DFT results

- MnFe4Pt2Ni3 [Pm]: GGA-PBE lattice constant a 6.356 Å, lattice constant b 2.666 Å, lattice constant c 7.719 Å, density 11.09 g/cm³, mean distance to the nearest neighbour 2.526 Å, β of the conventional cell 104.8 °
- SrPbTi2O6 [I-42m]: BLYP (remark: doubtful) hole mass (harmonic mean over directions) 1.093 m_e
- SrNb2O6 [P4/mmm], (001) plane strained biaxially by +0.75%: r²SCAN (remark: doubtful) hole mass (harmonic mean over directions) 1.460 m_e
- perovskite YScO3: GGA-PBE hole mass (harmonic mean over directions) 0.982 m_e
- Sn2SeO3 [R-3m]: WC calculated band gap 1.5 eV
- PtZnGe2 [P-3m1]: DFT-LDA formation energy -0.2 eV/atom
- FeRuCo2Ni2 [Pm], +2% uniaxial strain along [010], other dimensions held: PET-OMat-S (machine-learned potential) energy relative to the unstrained cell 4.038 meV/atom, uniaxial stress, positive in tension 5.534 GPa
- Li2CdSiSe4 [I-4], (001) plane strained biaxially by +1.2%: GGA-PBEsol electron effective mass 0.25 m_e
- ZrSnSe2Te2, free-standing 2D crystal, biaxially strained in plane by +3%: GGA-PBE (remark: doubtful) work function 5.5 eV
- BeCdSeS [Pmm2]: GGA-PBEsol electron effective mass 0.18 m_e
- Cd4HgS5 [P63mc]: PET-OMAD-S (machine-learned potential) bulk modulus 60 GPa
- Ge3Si [R3m], (11-20) plane strained biaxially by +2.4%, remaining dimensions unchanged: SevenNet-0 (machine-learned potential) energy relative to the unstrained cell 10.20 meV/atom, mean in-plane stress, positive in tension 2.832 GPa
- NiVFeO4 [Cc]: r²SCAN largest spin moment on one atom 4.010 μB
- MoWN2 [Pmm2]: r²SCAN calculated band gap 0.0 eV
- CsPt2Se3 [R-3m], -1% biaxial strain in the (10-10) plane: PET-OMat-S (machine-learned potential) energy relative to the unstrained cell 0.857 meV/atom, mean in-plane stress, positive in tension -0.471 GPa
- Al2Ru [Fm-3m]: MACE-MPA-0 (machine-learned potential) bulk modulus 124 GPa
- RhCo [P-6m2]: MS2 (remark: doubtful: it includes the strain energy of another functional's geometry) formation energy 0.1 eV/atom
- NaLaHf2O6 [Cmmm]: PBEsol+U (remark: doubtful) electron effective mass 0.83 m_e
- BiVS4 [P2/m], uniaxial [010] strain of +1.5%, laterally clamped: DFT-LDA magnetic moment 0.0 μB/atom
- PbMgS2 [R3m], under 6 GPa: PBE0@PBE calculated smallest direct gap 2.877 eV
- In6Sb5N [P31m], (0001) plane strained biaxially by -2.4%: rev-vdW-DF2 calculated band gap 0.0 eV
- Ta4MnS8 [P6_3/mmc], (0001) plane strained biaxially by +2.4%, remaining dimensions unchanged: CHGNet 0.3.0 (machine-learned potential) energy relative to the unstrained cell 10.82 meV/atom, mean in-plane stress, positive in tension 3.566 GPa
- Mg2GeSiN4 [Pc]: PET-OMAD-S (machine-learned potential) (remark: without LO-TO splitting) highest zone-center phonon 864 cm-1
- MgCdSSe [P3m1], (10-10) plane strained biaxially by -1.6%: SevenNet-l3i5 (machine-learned potential) energy relative to the unstrained cell 2.945 meV/atom, mean in-plane stress, positive in tension -1.111 GPa
- Cu2ZnSnS4 [I-4], +0.8% biaxial strain in the (001) plane: GGA-PBEsol lattice constant a 5.425 Å, lattice constant c 10.66 Å, density 4.652 g/cm³, mean distance to the nearest neighbour 2.311 Å, shortest distance from Cu to its first shell of neighbours 2.284 Å, longest distance from Cu to its first shell of neighbours 2.287 Å [experiment: unstrained Cu2ZnSnS4 (I-4): a = 5.455, c = 10.85 Å; unstrained Cu2ZnSnS4 (kesterite, I-4): density = 4.547 g/cm³ (powder, X-ray density, X-ray diffraction)]
- rock-salt LuS [Fm-3m]: GGA-PBEsol formation energy -2.0 eV/atom [experiment: formation enthalpy = -416.6 kJ/mol, or -2.159 eV/atom (powder, 298 K, Knudsen effusion mass spectrometry with Gibbs-Duhem integration)]
- MgCoO2 [R-3m]: PET-OMat-S (machine-learned potential) (remark: without LO-TO splitting) highest zone-center phonon 542 cm-1
- TiMoCo6 [P4/mmm]: EAM (force field) elastic constant C44 94.51 GPa, Poisson's ratio (Hill average) 0.360, longitudinal speed of sound in a polycrystal 5.099 km/s, transverse speed of sound in a polycrystal 2.387 km/s, elastic Debye temperature 345.0 K
- Bi2S3, free-standing 2D crystal, biaxially strained in plane by +1%: r²SCAN ionization potential 6.7 eV
- Ta2MoTiSi4 [Pmm2]: PET-OMAD-S (machine-learned potential) volume 15 Å³/atom
- LiRuZn2 [Fm-3m]: GGA-PBE density 7.269 g/cm³, mean distance to the nearest neighbour 2.607 Å, lattice constant a 6.020 Å, mean distance from the Li site to its 8 nearest neighbours 2.607 Å
- CdF2, free-standing 2D crystal, +3.2% uniaxial strain along the shortest lattice vector: GGA-PBE (remark: without LO-TO splitting) highest zone-center phonon 305 cm-1